Computed values

ZrHf2S3Se3 (space group P31m, No. 157) by rev-vdW-DF2 (remark: doubtful: it includes the strain energy of another functional's geometry) -> formation energy -1.6 eV per atom
Cs2BiF6 (cesium bismuth fluoride) (space group Fm-3m, No. 225) by SevenNet-0 (machine-learned potential) -> formation energy -2.5 eV per atom
Y-Ru-In compound Y3Ru2In (space group P4/mmm, No. 123) by DFT (PBEsol) -> formation energy -0.4 eV per atom
alpha-PbO2-type GeO2 (space group Pbcn, No. 60) by SevenNet-l3i5 (machine-learned potential) -> formation energy -1.6 eV per atom; vs measured: GeO2 (P3121): formation enthalpy -550 kJ/mol, or -1.9 eV/atom (298 K, thermochemical tables)
YNiGe2 (yttrium nickel germanide) (space group Cmcm, No. 63) by DFT (r2SCAN) -> formation energy -0.8 eV per atom
GaAlRh2Ir2Ca4 (space group C2, No. 5) by r2SCAN+D3(BJ)-ATM -> formation energy -0.7 eV per atom
Rh2LaSi2N (space group I4/mmm, No. 139) by PET-OMat-S (machine-learned potential) -> formation energy -1.2 eV per atom
Ba2SrCl6 (barium strontium chloride) (space group Immm, No. 71) by hybrid DFT (HSE06) -> formation energy -2.7 eV per atom
LiTlCl4 (lithium thallium chloride) (space group C2/m, No. 12), two-dimensional structure, 1-layer by MACE-MPA-0+D3(BJ) (machine-learned potential) -> formation energy -1.2 eV per atom
AgP3O8 (space group C2/m, No. 12) by DFT (PBEsol) -> formation energy -1.8 eV per atom
Ca-Sn-Bi compound CaSn2Bi2 (space group R-3m, No. 166) by r2SCAN+D3(BJ) (remark: doubtful: it includes the strain energy of another functional's geometry) -> formation energy -0.3 eV per atom
monoclinic LaTaO4 (space group P21/c) by DFT (PBEsol) -> formation energy -3.3 eV per atom
Y-Sc-Zn-In compound YScZnIn (space group P4_2/mmc, No. 131) by DFT (LDA) -> formation energy -0.4 eV per atom
Ca5MgTe6 (calcium magnesium telluride) (space group C2/m, No. 12) by r2SCAN+D3(BJ) (remark: doubtful: it includes the strain energy of another functional's geometry) -> formation energy -1.8 eV per atom
Nb5SiAs2 (space group I4/mcm, No. 140) by DFT (r2SCAN) -> formation energy -0.7 eV per atom
GaGe3C3N (space group Pm, No. 6) by DFT (PBEsol) -> formation energy 0.2 eV per atom
Sc4BBrCl4 (space group C2/m, No. 12) by PET-OMAD-S (machine-learned potential) -> formation energy -1.7 eV per atom
KZnP (potassium zinc phosphide) (space group P6_3/mmc, No. 194) by DFT (r2SCAN) -> formation energy -0.6 eV per atom
ZrCaGe2O7 (space group C2, No. 5) by DFT (r2SCAN) -> formation energy -2.7 eV per atom
IrCuS3 (iridium copper sulfide) (space group C2/m, No. 12) by DFT (r2SCAN) -> formation energy -0.4 eV per atom
Nb3Mo3AgAl (space group R3) by PET-MAD-S 1.6 (machine-learned potential) -> formation energy 0.0 eV per atom
Zr-Rh-Co compound Zr2RhCo (space group Cmcm, No. 63) by DFT (PBEsol) -> formation energy -0.5 eV per atom
Y3Ge4 (space group Cmcm) by BLYP (remark: doubtful: it includes the strain energy of another functional's geometry) -> formation energy -0.7 eV per atom
Co2PtRh12 (space group I4/m) by DFT (PBEsol) -> formation energy 0.0 eV per atom